Crystal	Space group	System	Theory	Remark	Optical dielectric constant	experiment
siderite (iron carbonate)	-	-	PBE+D3	D3 may have made this false	8.62	-
wolframite-type manganese molybdate	P2/c	-	DFT (PBEsol)	-	20.2	-
γ-copper(I) bromide	-	at the r2SCAN geometry	r2SCAN with independent particles and G0W0's gap	-	4.68	electronic permittivity = 4.06
chalcopyrite cadmium germanium phosphide	-	-	r2SCAN+D3	-	10.7	electronic permittivity = 9.85 (chalcopyrite)
Bi₁₂GeO₂₀	I23	-	HSEsol	-	5.42	-
brucite (magnesium hydroxide)	-	-	BLYP	-	2.47	electronic permittivity = 2.5 (brucite, single crystal, along c, square of measured refractive index)
Bi₂ZnB₂O₇ (bismuth zinc oxyborate)	Pba2	-	r2SCAN0	-	3.89	-
rhombohedral potassium iodate	R3m	-	r2SCAN meta-GGA	-	3.39	-
CdCl2-type nickel chloride	-	-	DFT (PBE)	-	4.19	-
aragonite (calcium carbonate)	-	-	RPBE	-	2.77	CaCO3 (R-3c): electronic permittivity = 2.63 (in the basal plane, infrared reflectance)
zinc-blende ZnS	F4̄3m	-	HSEsol	-	5.25	electronic permittivity = 5.13
perovskite neodymium scandate	-	-	revPBE+D3	-	4.88	-